[an optimally tuned hybrid with spin-orbit coupling] rhombohedral Ca3GeO in R-3m, rhombohedral: calculated band gap = 1.20 eV [expt.: Ca3GeO (Imma): optical gap 0.8 eV (from a Tauc plot for a direct gap, at room temperature, by diffuse reflectance, on a pressed powder)]
[r²SCAN+rVV10] monoclinic rhodium monotelluride in P2_1/c, monoclinic: energy of formation = -0.41 eV per atom
[HSE06] orthorhombic zinc antimonite in Pbcn, orthorhombic: calculated least direct gap = 3.46 eV
[r²SCAN0] orthorhombic Mg11GdSi12O36 in Pmm2, orthorhombic (remark: the magnetic order is undecided): net moment = 0.13 μB per atom